rMS-RPBEl predicts that pyrite-type palladium diselenide has a calculated band gap of 0.0 eV. In experiments on PdSe2 (orthorhombic, Pbca), the band gap is 0.4 eV (polycrystal, thermal gap, p-type).

HSE gives a Ta2NbWRu2(100) slab [Cmmm] (6.7 Å thick film) a calculated band gap of 0.0 eV.

HSE predicts that a Mo4GaGeC2(11-20) slab [P-6m2] (4.6 Å thick film) has a calculated band gap of 0.0 eV.

HSE predicts that the (100) surface of Fr4OCl2 [I4/mmm] (14.5 Å film) has a calculated band gap of 1.3 eV.

HSE gives a Ba3MnN3(0001) slab [P63/m] (13.6 Å thick film) a calculated band gap of 0.0 eV.

HSE predicts that the (110) surface of Hf5Te4 [I4/m] (15.0 Å film) has a calculated band gap of 0.0 eV.

TM predicts that a two-dimensional structure of Li2HfBr6 [P-31m] (number of layers: 2) has a calculated band gap of 3.5 eV.

GGA-PBEsol predicts that pyrite platinum dinitride has a calculated band gap of 1.6 eV.

HSE predicts that an In2GaAl2Sb5(100) slab [I-4m2] (6.7 Å thick film) has a calculated band gap of 0.5 eV.

GGA-PBEsol predicts that a BaCaS2(11-20) slab [P63/mmc] (10.4 Å thick film) has a calculated band gap of 2.0 eV.

HSE gives a Ca2CrNbO6(010) slab [P21/c] (8.2 Å thick film) (remark: not the ground state) a calculated band gap of 2.9 eV.

HSE predicts that a Hf6In2N(0001) slab [P-3m1] (20.4 Å thick film) has a calculated band gap of 0.0 eV.

HISS predicts that the (001) surface of BaPdGe [P213] (13.5 Å film) has a calculated band gap of 0.0 eV.

r²SCAN gives the (11-20) surface of Co3PdNi2 [P3m1] (6.3 Å film) a calculated band gap of 0.0 eV.

HSE12s predicts that an In2B2PAs3(010) slab [Cm] (5.6 Å thick film) has a calculated band gap of 0.4 eV.

N12 predicts that the (110) surface of RuIr4Co3 [P4/mmm] (7.5 Å film) has a calculated band gap of 0.0 eV.

HSE predicts that a Nb3PdS6(11-20) slab [R-3] (11.6 Å thick film) has a calculated band gap of 0.0 eV.

HSE12 gives a film with its surfaces parallel to the (11-20) planes of sodium titanium disulfide (around 10 angstroms thick, outermost sodium swapped out for potassium) a calculated band gap of 0.0 eV.

GGA-PBEsol gives a BeCdO2(110) slab [I-42d] (9.8 Å thick film) a calculated band gap of 1.7 eV.

HSE predicts that Hf3Ge2 [P4/mbm] has a calculated band gap of 0.0 eV. Experimentally, it has a band gap of 0 eV (metallic, no gap).

GGA-PBEsol predicts that a film with its surfaces parallel to the (001) planes of Fe3Pt2 (thickness ≈ 9 Å, indexed as {100} in the underlying cubic cell, Mn substituted for the outermost Fe) has a calculated band gap of 0.0 eV.

PBEsol+DMFT gives a CoCuSn2(11-20) slab [P-6m2] (6.0 Å thick film) a calculated band gap of 0.0 eV.

HISS gives a Mg5Rh4In(110) slab [P4/mmm] (6.6 Å thick film) a calculated band gap of 0.0 eV.

HSE gives a RhNi3(001) slab [Pmmn] (8.8 Å thick film) a calculated band gap of 0.0 eV.

r2SCAN+SOC gives the (110) surface of TiRu2Si [Fm-3m] (6.3 Å film) a calculated band gap of 0.0 eV. Experimentally, bulk TiRu2Si (Fm-3m) has a band gap of 0.24 eV (polycrystal).

GGA-PBEsol predicts that a RbCuO2(100) slab [Cmcm] (7.3 Å thick film) has a calculated band gap of 0.2 eV.

HSE gives a Tl2ReCl6(111) slab [Fm-3m] (11.2 Å thick film) (remark: not the ground state) a calculated band gap of 2.7 eV.

optB88-vdW predicts that a WGeAs(100) slab [C2/m] (12.0 Å thick film) has a calculated band gap of 0.0 eV.

HSE gives VCr5Pd2 [P-4m2] a calculated band gap of 0.0 eV.

LDA predicts that Mn2ZrGe2 [I4/mmm] has a calculated band gap of 0.0 eV.

HSEsol predicts that La4Bi2AsTe [P2/m] has a calculated band gap of 0.0 eV.

r2SCAN0 predicts that RbSeO4F [P-1] has a calculated band gap of 6.5 eV.